At the r2SCAN+rVV10 level, SnGe2Si2 [C2/m] shows an average volume per atom of 23 Å^3/atom.

At the r2SCAN level, Ru2Be intermetallic [P-3m1] shows an average volume per atom of 12 Å^3/atom.

At the r2SCAN level, aluminum nitride (AlN) [R-3] shows an average volume per atom of 12 Å^3/atom. Measurements on AlN (P63mc) find a volume of 10.43 Å³/atom (diffraction).

According to HSEsol, lead platinum tin oxide (Pb3Pt2Sn5O20) [Cmmm] has an average volume per atom of 12 Å^3/atom.

At the r2SCAN level, Hf12Al4C9 [P-3m1] shows an average volume per atom of 14 Å^3/atom.

According to r2SCAN, ruthenium iridium boride (Ru7IrB16) [Pmm2] has an average volume per atom of 9 Å^3/atom.

At the r2SCAN+rVV10 level, Th3Sc3Hf4Pt7Au3Pb7Sn3 [R3m] shows an average volume per atom of 23 Å^3/atom.

According to r2SCAN, CsNa2Th4Mg6P6N4F [I4/mmm] has an average volume per atom of 20 Å^3/atom.

At the r2SCAN level, hafnium tantalum oxide (HfTa2O7) [C2/c] shows an average volume per atom of 12 Å^3/atom.

At the r2SCAN+rVV10 level, AgS2 [Pnnm] shows an average volume per atom of 20 Å^3/atom.

At the r2SCAN level, AlF3 [P-1] shows an average volume per atom of 11 Å^3/atom. Experimentally, AlF3 (R-3c) has a volume of 10.92 Å³/atom (diffraction).

At the r2SCAN+rVV10 level, lithium magnesium gallium telluride (LiMg2GaTe4) [Pmn2_1] shows an average volume per atom of 32 Å^3/atom.